First-principles data

formula  space group  system  theory  result  lab value
VGeSi  No. 107  -  PBEsol  V/N 13.4 Å³/atom  -
2H-GeC  -  under 1.5 GPa  GFN1-xTB (tight binding)  V/N 12.3 Å³/atom  -
corundum-type Ga₂O₃  -  -  PBEsol  elastic-constant Debye temperature TD 600.8 K  Ga2O3 (C2/m): Debye temperature = 738 K
Ir₂P  No. 225  -  r²SCAN  V/N 14.3 Å³/atom  volume = 14.19 Å³/atom (diffraction)
rock-salt MgO  -  under uniaxial strain of -0.8% in the [001] direction  HSE06@PBE  theoretical band gap 6.55 eV  unstrained MgO (NaCl type, Fm-3m): band gap = 8.0 eV
MoZr₂N  No. 194  -  r²SCAN  density of states within about 0.2 eV of the Fermi energy 0.964 states/eV per atom  -
Pt2Al3  P-3m1  -  PBEsol  phonon-induced electrical resistivity parallel to the basal plane at room temperature 5.267 μΩ cm; ρph(300 K) along c 9.342 μΩ cm; λ 0.168; electron mean free path (EMFP) at room temperature 29.43 nm  -
β-BiKS₂  -  -  PBE  theoretical minimum vertical band gap 1.808 eV  BiKS2 (alloy, Fm-3m): band gap = 1.23 eV (diffuse reflectance)